- MoW₂Ge₆ [C222, orthorhombic]: SCAN (remark: doubtful: it includes the strain energy of another functional's geometry) formation energy 0.08 eV per atom
- PtSnSSe₃ [Pm, monoclinic]: MACE-MPA-0+D3(BJ) (machine-learned potential) formation energy -0.41 eV per atom
- ScAlN2 [C2/m]: DFT (PBEsol) (remark: doubtful: it includes the strain energy of another functional's geometry) formation energy -1.65 eV per atom
- hexagonal gallium telluride [P6₃/mmc, hexagonal], 2D sheet, 1L: SevenNet-l3i5 (machine-learned potential) (remark: doubtful: it includes the strain energy of another functional's geometry) formation energy -0.37 eV per atom
- Zr₂TiSiO₈ [C2/m, monoclinic]: MACE-MPA-0 (machine-learned potential) formation energy -3.13 eV per atom
- CeRuPO [P4/nmm]: DFT (PBEsol) formation energy -2.09 eV per atom
- CuAgF₄ [P2₁/c, monoclinic]: PBE+D3(BJ) formation energy -1.24 eV per atom
- SnKO₃ [P4mm, tetragonal]: rSCAN (remark: doubtful: it includes the strain energy of another functional's geometry) formation energy -1.32 eV per atom
- Cd₆TeS₃Se₂ [Cm, monoclinic]: r2SCAN meta-GGA formation energy -0.74 eV per atom
- scotlandite (lead sulfite): r²SCAN+rVV10 (remark: doubtful: it includes the strain energy of another functional's geometry) formation energy -1.47 eV per atom; vs lab value: PbSO3 (phase not stated): formation enthalpy -669.9 kJ/mol, or -1.389 eV/atom (298 K)
- TaP₄ [P4/mmm, tetragonal]: DFT (PBE) (remark: doubtful: it includes the strain energy of another functional's geometry) formation energy -0.22 eV per atom
- SnGeSeTe [R3m]: MACE-MPA-0 (machine-learned potential) formation energy -0.27 eV per atom
- CePt2Si2 [P4/nmm]: DFT (PBEsol) formation energy -1.12 eV per atom
- cubic gallium phosphide: rSCAN (remark: doubtful: it includes the strain energy of another functional's geometry) formation energy -0.52 eV per atom; vs lab value: formation enthalpy -24.4 kcal/mol (sphalerite, 298 K, dissociation pressure)
- MoWSe₄ [C2/m, monoclinic], 2D sheet, 1L: DFT-LDA (remark: doubtful: it includes the strain energy of another functional's geometry) formation energy -0.62 eV per atom
- alpha-germanium selenide: r2SCAN meta-GGA (remark: doubtful: it includes the strain energy of another functional's geometry) formation energy -0.19 eV per atom; vs lab value: formation enthalpy -50.3 kJ/mol (298.15 K)
- Pb₃SnCs₄I₁₂ [I4/m, tetragonal]: DFT (PBE) formation energy -1.13 eV per atom
- Al₂Ba₃Si₂ [Immm, orthorhombic]: PET-OMAD-S (machine-learned potential) formation energy -0.37 eV per atom
- Li₄NbTi₃ [Im3̄m, cubic]: DFT (PBEsol) formation energy 0.57 eV per atom
- AlGaScY₂N₅ [Cm, monoclinic]: DFT (PBEsol) formation energy -1.33 eV per atom
- Ba₄Se₃S [Pm3̄m, cubic]: PET-OMat-S (machine-learned potential) formation energy -2.05 eV per atom
- Al₂CoRu [P4/mmm, tetragonal]: SevenNet-0 (machine-learned potential) formation energy -0.68 eV per atom
- rock-salt CsF [Fm-3m]: PBE+D3 formation energy -2.98 eV per atom; vs lab value: formation enthalpy -554.8 kJ/mol, or -2.875 eV/atom (298 K, thermochemical table)
- In₃Al₅P₄As₂Sb₂ [Cm, monoclinic]: PET-OMAD-S (machine-learned potential) formation energy -0.27 eV per atom
- ZrHf₅N₄ [Pm, monoclinic]: r2SCAN meta-GGA formation energy -1.68 eV per atom
- MoWO₆ [Pm, monoclinic], 2D sheet, 1L: DFT-LDA (remark: doubtful: it includes the strain energy of another functional's geometry) formation energy -2.26 eV per atom
- NbTaLiKO₆ [F4̄3m, cubic]: DFT (PBE) (remark: doubtful: it includes the strain energy of another functional's geometry) formation energy -2.57 eV per atom
- chalcopyrite GaInP₂ [I4̄2d, tetragonal]: PET-OMat-S (machine-learned potential) formation energy -0.32 eV per atom
- ferroelectric orthorhombic zirconia: rev-vdW-DF2 (remark: doubtful: it includes the strain energy of another functional's geometry) formation energy -3.67 eV per atom; vs lab value: ZrO2 (monoclinic, P21/c): formation enthalpy -3.73 eV/atom (298 K)
- AlGa₂In₃N₆ [P3m1, trigonal]: r2SCAN meta-GGA (remark: doubtful: it includes the strain energy of another functional's geometry) formation energy -0.43 eV per atom
- Ga₅InTe₅Se [Cm, monoclinic], 2D sheet, 1L: PBE+D3(BJ) formation energy -0.26 eV per atom
- SnGeSeS₃ [Pm, monoclinic]: PBE+D3(BJ) formation energy -0.39 eV per atom